| crystal | symmetry | case | measured | functional | atomic volume [Å^3/atom] |
|---|---|---|---|---|---|
| BaCa3Se4 | P4/mmm | at 6 GPa | - | DFT-LDA | 24.9 |
| monoclinic In2Si2O7 (indium disilicate) | C2/m, no. 12 | - | volume = 11.89 Å³/atom (300 K, diffraction) | r2SCAN meta-GGA | 12.0 |
| rhombohedral ZrPtSi2 | R-3m, no. 166 | - | - | MS2 | 16.2 |
| monoclinic Pb2Zn2S3Te | Pm, no. 6 | - | - | r2SCAN+rVV10 | 26.0 |